[PBE+D3(BJ)] monoclinic Sn4S5Te3 in Cm, No. 8, biaxial ε_∥ = +1.5%, (100) plane: lattice constant a = 25.03 Å, lattice constant b = 3.865 Å, lattice constant c = 6.716 Å, density = 5.357 g/cm³, mean distance to the nearest neighbour = 2.698 Å, shortest distance from S to its first shell of neighbours = 2.604 Å
[PBEsol] orthorhombic VNbO4 in Cmmm, No. 65, uniaxial [100] strain of -3%: lattice constant a = 6.371 Å, lattice constant b = 6.623 Å, lattice constant c = 3.017 Å, density = 5.422 g/cm³, mean distance to the nearest neighbour = 1.959 Å, shortest distance from O to its first shell of neighbours = 1.946 Å
[PBEsol] orthorhombic Na3AlCSe in Ima2, No. 46, biaxial ε_∥ = +1%, (001) plane: lattice constant a = 5.789 Å, lattice constant b = 12.81 Å, lattice constant c = 6.530 Å, density = 2.564 g/cm³, mean distance to the nearest neighbour = 2.433 Å, shortest distance from Se to its first shell of neighbours = 2.699 Å
[PBEsol] trigonal LiAg2H6 in P321, No. 150: lattice constant a = 4.624 Å, lattice constant c = 4.321 Å, density = 4.747 g/cm³, mean distance to the nearest neighbour = 1.823 Å
[PBE] hexagonal Sr6GaN5 in P63/mcm, No. 193: lattice constant a = 6.710 Å, lattice constant c = 13.07 Å, density = 4.337 g/cm³, mean distance to the nearest neighbour = 2.370 Å; vs lab value: a = 6.667, c = 13 Å (173 K, diffraction)
[rev-vdW-DF2] WC in R3m, -3.6% biaxial strain in the (0001) plane: lattice constant a = 2.847 Å, lattice constant c = 17.05 Å, density = 16.30 g/cm³, mean distance to the nearest neighbour = 2.164 Å, shortest distance from C to its first shell of neighbours = 2.152 Å, longest distance from C to its first shell of neighbours = 2.187 Å; vs lab value: unstrained WC (simple hexagonal, P-6m2): density = 15.7 g/cm³
[PBEsol] InCuO in P2/c: lattice constant a = 4.733 Å, lattice constant b = 6.709 Å, lattice constant c = 6.560 Å, density = 6.366 g/cm³, mean distance to the nearest neighbour = 1.975 Å, β of the conventional cell = 103.2 °
[PBE] hexagonal V2Mn2AlB3 in P63/mmc, No. 194: lattice constant a = 2.975 Å, lattice constant c = 22.27 Å
[rev-vdW-DF2] trigonal Ta4WN4Cl4 in P3m1, No. 156: lattice constant a = 3.119 Å, lattice constant c = 26.69 Å, density = 8.165 g/cm³, mean distance to the nearest neighbour = 2.215 Å, shortest distance from Ta to its first shell of neighbours = 1.971 Å, longest distance from Ta to its first shell of neighbours = 2.033 Å
[PBE] tetragonal Ba3TiO5 in I4/mcm, No. 140, biaxial ε_∥ = +1%, (110) plane: lattice constant a = 7.429 Å, lattice constant c = 12.10 Å, density = 5.370 g/cm³, mean distance to the nearest neighbour = 2.249 Å, shortest distance from O to its first shell of neighbours = 1.828 Å, longest distance from O to its first shell of neighbours = 3.025 Å
[PBE] rhombohedral Ti2Si3C5 in R3m, No. 160, biaxial ε_∥ = +1.5%, (0001) plane: lattice constant a = 3.222 Å, lattice constant c = 39.38 Å, density = 3.378 g/cm³, mean distance to the nearest neighbour = 1.942 Å, shortest distance from C to its first shell of neighbours = 1.897 Å, longest distance from C to its first shell of neighbours = 2.087 Å
[PBE] B31 NiSi, biaxial ε_∥ = +0.8%, (001) plane: lattice constant a = 5.231 Å, lattice constant b = 3.377 Å, lattice constant c = 5.576 Å, density = 5.851 g/cm³, mean distance to the nearest neighbour = 2.294 Å, shortest distance from Ni to its first shell of neighbours = 2.294 Å; vs lab value: NiSi (Pnma): a = 5.186, b = 3.331, c = 5.625 Å (powder X-ray diffraction, on the paper's own axes); unstrained NiSi (orthorhombic, Pnma): density = 5.97 g/cm³ (calculated from X-ray lattice constants)